Computed values

When NaBa4Sb3O12 (Im-3m) is calculated with LDA, the electronic contribution to the dielectric constant is 4.37.
When PbCl2-type barium dibromide (r2SCAN+rVV10 optimized structure) is calculated with PBE0, the calculated E<sub>gap</sub> is 6.06 eV.
We ran revPBE+D3 on spinel cadmium selenochromite (Fd-3m) (remark: D3 may have made this false) and found that its calculated smallest valence-to-conduction band separation at the same k-point is 0.43 eV. When it is measured, the band gap is 1.16 eV (20 K).
When rhombohedral chromic bromide is calculated with r2SCAN+rVV10 (remark: the highest polar mode's), the transverse optical phonon frequency at the Γ point is 305 1/cm.
When ordered In<sub>0.5</sub>Al<sub>0.5</sub>P (I-42d) is calculated with r2SCANh, the formation energy per atom is -0.59 eV per atom.
We ran BLYP on pyrochlore ytterbium dititanate and found that its bulk modulus is 164 GPa. As measured, Yb2Ti2O7 (Fd-3m) has a bulk modulus of 219 GPa (high-pressure X-ray diffraction).
When B19 PtTi (Pmma) is calculated with GGA-PBEsol, the atomic volume is 15.1 Å³ per atom. As measured, PtTi (Pm-3m) has a volume of 16.26 Å³/atom (diffraction).
We ran revPBE on inverse spinel cupric ferrite (Imma) and found that its atomic volume is 11.0 Å³ per atom.
We ran G0W0 from r2SCAN+U on rock-salt manganous oxide (at the r2SCAN+U geometry) and found that its calculated E<sub>gap</sub> is 3.10 eV. When it is measured, the band gap is 3.6 eV (298 K).
We ran r2SCAN0 on antifluorite rubidium(I) oxide (Fm-3m) and found that its calculated E<sub>gap</sub> is 3.65 eV.
When monoclinic potassium hexafluoroyttrate is calculated with r2SCAN+rVV10, the formation energy per atom is -3.61 eV per atom.
When rock-salt lead monotelluride is calculated with revTPSS, the longitudinal elastic wave velocity is 3.04 km/s, the transverse sound velocity is 1.76 km/s and the Debye temperature is 168 K. In experiments on PbTe (Fm-3m), the longitudinal speed of sound is 2910 m/s, or 2.91 km/s (300 K, ultrasonic pulse-echo), the transverse speed of sound is 1600 m/s (NaCl type) and the Debye temperature is 125 K (cubic, single crystal).
When layered caesium antimony iodide is calculated with r2SCANh, the calculated E<sub>gap</sub> is 2.06 eV. Experimentally, it has a band gap of 2.05 eV (layered perovskite).
We ran r2SCANh on defect chalcopyrite ZnGa2Se4 (I-4) and found that its a is 5.564 Å and its cell parameter along the c axis is 10.912 Å. Measurements on ZnGa2Se4 (I-4) find a = 5.496, c = 10.99 Å (defect chalcopyrite, 298 K, structure assignment uncertain).
We ran B3LYP on cubic barium difluoride and found that its formation energy per atom is -4.21 eV per atom. When it is measured, the formation enthalpy is -287 kcal/mol (fluorite type, 298 K).
We ran r2SCAN with independent particles and HSE06's gap, where absorption reaches 1 per μm on LiBaF<sub>3</sub> (barium lithium fluoride) (Pm-3m) (structure from r2SCAN relaxation) and found that its calculated optical energy gap is 9.60 eV. In the lab, it shows a band gap of 9.8 eV.